- D019 Co3W, +3% biaxial strain parallel to (10-10), zero out-of-plane strain: hybrid DFT (HSE06) (remark: doubtful: this method may have relaxed the cell to another structure than the given one) magnetization M 1.3 μ_B/atom
- Ga2CoNb in P4/mmm, no. 123, uniaxial strain ∥ [100]: -3%: DFT (r2SCAN) magnetization M 0.1 μ_B/atom
- PbMnSeTe in P4mm, no. 99: r²SCAN+rVV10 (remark: not the ground state) magnetization M 1.2 μ_B/atom
- ReLi2Br4Cl2 in P-1, no. 2: DFT (r2SCAN) (remark: not the ground state) magnetization M 0.3 μ_B/atom
- Al2MnS2Se2 in P1, no. 1: vdW-DF-cx+U magnetization M 0.7 μ_B/atom
- YMnSi in P4/nmm: DFT (r2SCAN) magnetization M 0.7 μ_B/atom
- Ga3Co2Mn in P4/mmm, no. 123: r²SCAN-L magnetization M 0.4 μ_B/atom
- Ag3PdNi in P2/m, at 4 GPa: HSE12 (remark: doubtful: the cell isn't fully relaxed) magnetization M 0.2 μ_B/atom
- BiMnLaO6 in P312, no. 149: B1WC (remark: not the ground state) magnetization M 0.3 μ_B/atom
- Pt5Pr in Cmmm, no. 65: N12 magnetization M 0.4 μ_B/atom
- orthorhombic CuGeO3 in Pmma, no. 51, uniaxial strain ∥ [010]: -0.5%: LDA+U (remark: not the ground state) magnetization M 0.2 μ_B/atom
- NbFe4Pd in F-43m: PBEsol+SOC magnetization M 1.2 μ_B/atom
- FeB in Cmcm, +2.4% biaxial strain in the (001) plane, other dimensions held: r²SCAN+rVV10 magnetization M 1.0 μ_B/atom; vs expt.: unstrained FeB (Pnma): saturation moment per atom 0.56 μB (extrapolated to 0 K)
- Mn2BaSb2 in I4/mmm, no. 139, +3% [100] uniaxial strain, lateral dimensions fixed: DFT (LDA) (remark: not the ground state) magnetization M 1.4 μ_B/atom
- GaPtCr4S8 in F-43m, no. 216: DFT-PBEsol magnetization M 0.8 μ_B/atom
- Ba2LaRuO6 in R-3: r²SCAN+rVV10 (remark: not the ground state) magnetization M 0.3 μ_B/atom
- B2 MnNi in Pm-3m, no. 221, uniaxial strain ∥ [110]: +1.6%: hybrid DFT (HSE06) magnetization M 2.5 μ_B/atom
- Ba2LaFeO6 in Fm-3m: BLYP (remark: not the ground state) magnetization M 0.3 μ_B/atom
- Sc5Co4Fe in P4/mmm: DFT (LDA) magnetization M 0.2 μ_B/atom
- MnCo2Pt in P4/mmm: hybrid DFT (HSE06) magnetization M 2.1 μ_B/atom
- Pt5Cr in P4/mmm, no. 123: DFT (LDA) magnetization M 0.1 μ_B/atom
- AlCoMn2 in F-43m, no. 216, (110) plane strained biaxially by +3%: hybrid DFT (HSE06) (remark: doubtful: the run may have ended in a false, metastable or unconverged electronic or spin state) magnetization M 2.1 μ_B/atom; vs expt.: unstrained AlCoMn2 (F-43m): saturation moment per atom 0.4875 μB (polycrystal, 5 K, SQUID)
- GaInMn2 in P4/mmm, no. 123, with the lattice vectors of Ti2InGa: r²SCAN+SOC magnetization M 1.9 μ_B/atom
- Al2VF4 in I4/mmm, no. 139, with the lattice vectors of VTl2F4: DFT (r2SCAN) magnetization M 0.3 μ_B/atom
- CaMnF6 in R-3, +1% biaxial strain in the (0001) plane: DFT-PBEsol magnetization M 0.4 μ_B/atom
- Ni5Sn in Cmmm: DFT-PBEsol magnetization M 0.1 μ_B/atom
- FeLiF6 in R-3, no. 148, [0001]–[11-20] shear strain: +3.6%: DFT (r2SCAN) magnetization M 0.4 μ_B/atom
- VCaSb2 in R3m, no. 160: LAK magnetization M 0.5 μ_B/atom
- magnetite (Fe3O4), at a pressure of 20 GPa: PBEsol+SOC (remark: doubtful: the run may have ended in a false, metastable or unconverged electronic or spin state) magnetization M 0.9 μ_B/atom; vs expt.: Fe3O4 (Fd-3m) at ambient pressure: saturation moment per atom 0.586 μB (approximate)
- rhombohedral LaFeO3 in R-3c, at 2.5 GPa: DFT-PBEsol magnetization M 0.6 μ_B/atom; vs expt.: LaFeO3 (orthorhombic perovskite, Pnma) at ambient pressure: saturation moment per atom 0.0088 μB (single crystal, in a saturating field, weak ferromagnetic moment of canted antiferromagnet)
- Pt10PrLa in Immm, no. 71: DFT (r2SCAN) magnetization M 0.2 μ_B/atom
- AgMn3N in P-4m2, no. 115: DFT-PBEsol magnetization M 0.0 μ_B/atom